Calculations on Ge3 O8 Si1 (C2/m, monoclinic) (-1% axial strain in the [001] direction) with PBE yield a V/N of 9.3 A^3/atom.
Calculations on Cu2AuAg (Pmm2) (-0.5% biaxial strain in the (001) plane) with PBE yield a V/N of 15.2 A^3/atom.
Calculations on Nb1 O6 Sr2 Zr1 (I4/m, tetragonal) with CHGNet 0.3.0 (machine-learned potential) yield a V/N of 14.0 A^3/atom.
Calculations on Al4 S1 Se3 (Cm, monoclinic) with rev-vdW-DF2 yield a V/N of 24.2 A^3/atom.
Calculations on O4 Si1 Ti1 (Cmmm, orthorhombic) (under biaxial strain of -2.25% in the (010) plane) with PBE yield a V/N of 9.0 A^3/atom.
With EAM (force field), we obtain for Co1 Ni3 Pd2 (Amm2, orthorhombic) a V/N of 12.4 A^3/atom.
Calculations on PbHg4S5 (Imm2) (+2% biaxial strain in the (100) plane) with PET-OMat-S (machine-learned potential) yield a V/N of 29.2 A^3/atom.
In experiments on Mg2SiO4 (Fd-3m), the volume is 9.36 Å³/atom (diffraction). With PBEsol, we obtain for ringwoodite (Mg2SiO4) a V/N of 9.4 A^3/atom.